DFT (r2SCAN) gives Nb7C6 [C2/m] a volume of 12.1 Å^3/atom.
r2SCAN+rVV10 gives AgAsSe2 [P-1] a volume of 24.7 Å^3/atom. Experimentally, AgAsSe2 (R-3m) has a volume of 22.54 Å³/atom (diffraction).
r2SCAN+rVV10 gives Cd2Hg2Te3Se [Pmm2] a volume of 33.1 Å^3/atom.
r2SCAN+rVV10 predicts that Be4HgTe5 [I-4m2] has a volume of 24.7 Å^3/atom.
DFT (r2SCAN) predicts that AlFeZr [Imma] has a volume of 16.2 Å^3/atom.
r2SCAN+rVV10 gives AlRuSb [Cmce] a volume of 18.4 Å^3/atom.
r2SCAN+rVV10 predicts that MgCu2SiSe3S [Pmn21] has a volume of 20.8 Å^3/atom.
DFT (r2SCAN) predicts that Bi6Rh2Ni [Pnnm] has a volume of 24.6 Å^3/atom.
DFT (r2SCAN) gives KPaHf2N4 [R3m] a volume of 14.3 Å^3/atom.
DFT (r2SCAN) predicts that Cs2Pt4Ge3Si [Pnma] has a volume of 26.0 Å^3/atom.
r2SCAN+rVV10 predicts that RbCuO4H4 [Amm2] has a volume of 10.8 Å^3/atom.
DFT (r2SCAN) gives Ga2CoN3 [P-4m2] a volume of 10.9 Å^3/atom.